{"formula": "MgLaHg2", "sg": "Fm-3m", "xc": "DFT (PBE)", "volume per atom [A^3/atom]": 26}
{"formula": "SnGe3O8", "sg": "P2", "xc": "DFT (PBEsol)", "lattice parameter a [Å]": 4.444, "b lattice parameter [Å]": 5.444, "unit cell dimension c [Å]": 4.912, "ρ [g cm⁻³]": 6.495, "⟨dNN⟩ [Å]": 1.886, "angle β between the conventional lattice vectors a and c [degrees]": 91.37}
{"formula": "In2Ga4As5Sb", "sg": "P3m1", "case": "[11-20] axis strained uniaxially by +2%", "xc": "DFT (PBE)", "strain energy per atom [meV per atom]": 2.625, "uniaxial normal stress (compression negative) [GPa]": 1.487}
{"formula": "LuSnPBr", "sg": "R3m", "xc": "r2SCAN+rVV10", "remark": "doubtful: it includes the strain energy of another functional's geometry", "formation enthalpy [eV/atom]": -1.0}
{"formula": "CdZn2SeTe2", "sg": "Cm", "xc": "MACE-MPA-0 (machine-learned potential)", "isotropic shear modulus μ (Hill approximation) [GPa]": 18.46, "VRH Young's modulus [GPa]": 48.56, "Poisson's ratio (Voigt–Reuss–Hill average)": 0.315, "longitudinal sound speed in the polycrystalline material [km s⁻¹]": 3.569, "polycrystalline shear wave velocity [km s⁻¹]": 1.853, "Debye temperature from elastic constants [K]": 199.3}
{"formula": "KYHf2O6", "sg": "P4/mmm", "xc": "DFT (PBE)", "remark": "doubtful", "CBM effective mass [m0]": 0.53}
{"formula": "AuS (gold monosulfide)", "sg": "F-43m", "xc": "SCAN", "D(E) averaged from about 0.2 eV below to about 0.2 eV above EF [states/eV per atom]": 0.718, "average electron speed at the Fermi level [10⁵ m/s]": 5.901, "energy relative to wurtzite [meV per atom]": 4.26}
{"formula": "KYSn2O6", "sg": "P4/mmm", "xc": "WC", "mh* (harmonic average over directions) [m0]": 1.769}
{"formula": "MgLu2Al", "sg": "Fm-3m", "xc": "DFT (PBEsol)", "formation enthalpy [eV/atom]": -0.2}
{"formula": "HfPt2Te6", "sg": "C2/m", "xc": "PBE+D3(BJ)", "remark": "without LO-TO splitting", "highest optical phonon frequency at Γ [cm-1]": 175}
{"formula": "Ti5C2N3", "sg": "I4/mmm", "case": "+3% [001] uniaxial strain, lateral dimensions fixed", "xc": "GFN1-xTB (tight binding)", "strain energy per atom [meV per atom]": 10.87, "uniaxial normal stress (compression negative) [GPa]": 11.27}
{"formula": "AlP (aluminium phosphide)", "sg": "P6_3/mmc", "xc": "DFT-LDA", "volume per atom [A^3/atom]": 24}
{"formula": "Nb3WS4Se4", "case": "nanosheet, uniaxially strained in-plane by +3%, normal to a shortest lattice vector, remaining dimensions unchanged", "xc": "WC", "D(E) averaged from about 0.2 eV below to about 0.2 eV above EF [states/eV per atom]": 0.635}
{"formula": "AlPb2BiO6", "sg": "Fm-3m", "xc": "SevenNet-l3i5 (machine-learned potential)", "minimum optical phonon frequency ω_min at the Γ point (imaginary modes negative) [cm-1]": -171.9}
{"formula": "β-TaNO", "sg": "P21/c", "observed": "volume 10.66 Å³/atom (diffraction)", "xc": "DFT (PBEsol)", "volume per atom [A^3/atom]": 11}
{"formula": "KNaHI", "sg": "P4mm", "xc": "DFT (PBE)", "remark": "doubtful", "mh* (harmonic average over directions) [m0]": 2.232}
{"formula": "MnCoNi2", "sg": "Pmmm", "xc": "PET-OMat-S (machine-learned potential)", "incompressibility [GPa]": 156}
{"formula": "MgBe2As2", "sg": "P-3m1", "xc": "DFT-LDA", "calculated energy gap [eV]": 0.3}
{"formula": "ordered Ge0.5Si0.5S2", "sg": "I-4", "case": "+2% (001) biaxial strain", "xc": "DFT (PBEsol)", "CBM effective mass [m0]": 0.92}
{"formula": "HfZr2TiO8", "sg": "C222", "case": "-0.8% uniaxial strain along [001]", "xc": "r2SCAN meta-GGA", "strain energy per atom [meV per atom]": 0.359, "uniaxial normal stress (compression negative) [GPa]": -1.051}
{"formula": "Ga4Se3S", "sg": "P3m1", "case": "-3% biaxial strain in the (0001) plane", "xc": "HSE06@PBE", "calculated energy gap [eV]": 2.2}
{"formula": "CaCdHg6S8", "sg": "P-42m", "xc": "MACE-MPA-0 (machine-learned potential)", "formation enthalpy [eV/atom]": -0.4}
{"formula": "Al2BN3", "case": "nanosheet, +1% in-plane biaxial strain", "xc": "DFT (PBEsol)", "remark": "without LO-TO splitting", "highest optical phonon frequency at Γ [cm-1]": 1096}
{"formula": "YSc2N3", "sg": "Immm", "xc": "DFT (PBEsol)", "isotropic shear modulus μ (Hill approximation) [GPa]": 144.9, "VRH Young's modulus [GPa]": 348.0}